At the vdW-DF3-opt1 level, Zr4InC2Se (space group P-6m2) shows an atomic volume of 17.1 Å³/atom. According to LDA, S5SeZr3 (space group R3) has an atomic volume of 21.6 Å³/atom. At the HISS level, Mg5S2Se2Te (space group R3m) shows an atomic volume of 26.0 Å³/atom. At the r²SCAN level, C2Ta2V (space group R-3m) shows an atomic volume of 11.9 Å³/atom. According to r²SCAN+SOC, AsGeRu2Sr (space group I4mm) has an atomic volume of 19.2 Å³/atom. According to PBEsol, LiHfRhSn (space group F-43m) has an atomic volume of 16.2 Å³/atom. At the MACE-MPA-0 (machine-learned potential) level, MoPt3 (space group I4/mmm) shows an atomic volume of 15.4 Å³/atom. According to PET-OMat-S (machine-learned potential), CaMg2O4V (space group Cmmm) (remark: not the ground state) has an atomic volume of 11.1 Å³/atom. At the optPBE-vdW level, AgInSn (space group Ima2) shows an atomic volume of 24.4 Å³/atom. At the PET-OMat-S (machine-learned potential) level, CdO6PtSn2 (space group Cmmm) (at 3 GPa) shows an atomic volume of 12.9 Å³/atom. At the optB88-vdW level, Cu3S3TeV (space group R3m) shows an atomic volume of 21.4 Å³/atom. According to rVV10, 1T-PdTe2 has an atomic volume of 26.2 Å³/atom. Experiment gives it a volume of 23.90 Å³/atom (113 K, diffraction). According to SevenNet-0 (machine-learned potential), Nb (+2% biaxial strain in the (001) plane) has an atomic volume of 18.5 Å³/atom. Measurements on unstrained Nb (Im-3m) find a volume of 17.98 Å³/atom (diffraction). According to LDA, CdF6RbSc (space group P312) has an atomic volume of 17.3 Å³/atom. According to PET-MAD-S 1.6 (machine-learned potential), AlN2Sc (space group P4/mmm) (-2.4% biaxial strain in the (001) plane) has an atomic volume of 9.6 Å³/atom. At the LC-ωPBE level, IrNaS2 (space group R-3m) shows an atomic volume of 20.4 Å³/atom. At the HSE06 level, Mn2RhB2 (space group Cmmm) shows an atomic volume of 10.6 Å³/atom. At the LDA level, Cu2KNaSe2 (space group P-3m1) shows an atomic volume of 20.6 Å³/atom. According to HISS, CoNiSi3W (space group Pmm2) has an atomic volume of 13.3 Å³/atom. According to r²SCAN, Cu2NiSiO4 (space group P2/m) (-1.6% uniaxial strain along [001]) has an atomic volume of 9.9 Å³/atom. At the r²SCAN level, Al4CuIrNi2 (space group Pmm2) shows an atomic volume of 12.5 Å³/atom. At the r²SCAN level, BeSb2Si (space group I-42d) shows an atomic volume of 24.6 Å³/atom. At the PBEsol level, Co3Fe2Mn (space group P4/mmm) (+2.4% biaxial strain in the (110) plane) shows an atomic volume of 11.5 Å³/atom. According to vdW-DF2, VMoSe3Te (space group P3m1) has an atomic volume of 24.8 Å³/atom.